PBE+D3(BJ) predicts that moncheite (platinum ditelluride) has a density of states within about 0.2 eV of the Fermi energy of 0.422 states/eV per atom and a mean carrier speed at the Fermi energy of 5.999 10⁵ m/s. DFT-PBE gives RuNi (No. 166) (-1.6% isotropic strain within the (0001) plane) a density of states within about 0.2 eV of the Fermi energy of 1.356 states/eV per atom, a mean carrier speed at the Fermi energy of 3.558 10⁵ m/s, a strain-induced change in total energy of 12.19 meV per atom and a half-trace of the in-plane stress tensor (compression negative) of -9.781 GPa. PET-OMAD-S (machine-learned potential) predicts that Ti2W5 (No. 69) (+2% uniaxial strain parallel to [100]) has a strain-induced change in total energy of 3.999 meV per atom and a tension-positive uniaxial stress of 4.124 GPa. DFT-PBE gives Fe8Co7Pt (P4/mmm) a V/N of 11.8 Å^3/atom. DFT-PBE predicts that rocksalt sodium hydride (-1% isotropic strain within the (001) plane) has a computed band gap Eg of 3.77 eV. MACE-MPA-0 (machine-learned potential) gives WC (P63mc) a V/N of 12.1 Å^3/atom. In experiments on WC (P-6m2), the volume is 10.32 Å³/atom (diffraction). DFT-PBE gives TiO2 (titanium dioxide) (No. 154) a V/N of 20.2 Å^3/atom. Experimentally, TiO2 (P42/mnm) has a volume of 10.41 Å³/atom (diffraction). hybrid DFT (HSE06) gives moissanite-6H (silicon carbide) (initial space group P63mc, form 2) a computed band gap Eg of 2.93 eV. In experiments on it, the band gap is 3.0 eV (6H, indirect). SevenNet-0 (machine-learned potential) gives Mo6PbS8 (R-3) (+1.5% biaxial strain in the (0001) plane) a V/N of 19.7 Å^3/atom. As measured, unstrained Mo6PbS8 (R-3) has a volume of 18.63 Å³/atom (diffraction). PET-OMat-S (machine-learned potential) gives Pb2Si2Ge3C (No. 42) a formation energy of 0.41 eV/atom. DFT-PBEsol predicts that In3GaP4 (R3m) has a V/N of 24.1 Å^3/atom. RPBE predicts that ScGa (No. 221) has a V/N of 19.5 Å^3/atom. When ScGa (Cmcm) is measured, the volume is 19.98 Å³/atom (diffraction). PET-OMat-S (machine-learned potential) gives CdZnO2 (P3m1) (+2% biaxial strain in the (0001) plane) a strain-induced change in total energy of 5.072 meV per atom and a half-trace of the in-plane stress tensor (compression negative) of 2.691 GPa. PET-OMat-S (machine-learned potential) predicts that Hf3Zr2CN4 (No. 160) has a Hill-averaged shear modulus GH of 144.4 GPa, a VRH-averaged elastic modulus E of 361.3 GPa, an elastic stiffness c11 of 428.0 GPa, an elastic stiffness c12 of 139.3 GPa, an elastic stiffness c13 of 160.5 GPa and an elastic stiffness c33 of 398.4 GPa. PET-OMat-S+D3(BJ) (machine-learned potential) predicts that wurtzite cadmium telluride (No. 186) (ε = +1.5% along [1-100], all other strain components zero) (remark: without LO-TO splitting) has a maximum zone-center phonon frequency (no LO-TO splitting) of 145 cm⁻¹. In the lab, unstrained CdTe (F-43m) shows a highest zone-centre phonon of 141 cm⁻¹ (Raman scattering). GFN1-xTB (tight binding) predicts that SnGe7 (No. 25) has a V/N of 25.2 Å^3/atom. PET-OMat-S+D3(BJ) (machine-learned potential) predicts that InS (indium monosulfide) (No. 187) has a Hill-averaged shear modulus GH of 17.77 GPa, a VRH-averaged elastic modulus E of 44.38 GPa, an elastic stiffness c11 of 72.94 GPa, an elastic stiffness c12 of 20.83 GPa, an elastic stiffness c13 of 12.67 GPa and an elastic stiffness c33 of 40.15 GPa. DFT (r2SCAN) predicts that MgZnHf2O6 (R3) (-0.5% biaxial strain in the (11-20) plane) has a computed smallest valence-to-conduction band gap at the same k-point of 4.977 eV. DFT (LDA) predicts that a two-dimensional structure of GeSb2Te4 (GST124) (remark: doubtful) has an EA of 5.05 eV. DFT-PBE predicts that CdHg2SeTe2 (No. 156) has a bulk modulus K of 36 GPa. DFT-PBEsol predicts that YScInN3 (No. 107) (-2% isotropic strain within the (100) plane) has a strain-induced change in total energy of 12.56 meV per atom and a half-trace of the in-plane stress tensor (compression negative) of -8.063 GPa. PET-MAD-S 1.6 (machine-learned potential) gives WAg (No. 65) a V/N of 16.4 Å^3/atom. DFT (r2SCAN) gives Bi (bismuth) (No. 194) a V/N of 31.2 Å^3/atom. As measured, Bi (R-3m) has a volume of 34.99 Å³/atom (4 K, diffraction). DFT (LDA) gives a two-dimensional structure of BiSbSe3 (in-plane εxx = εyy = +1.2%) an electron effective mass m* of 0.11 m₀.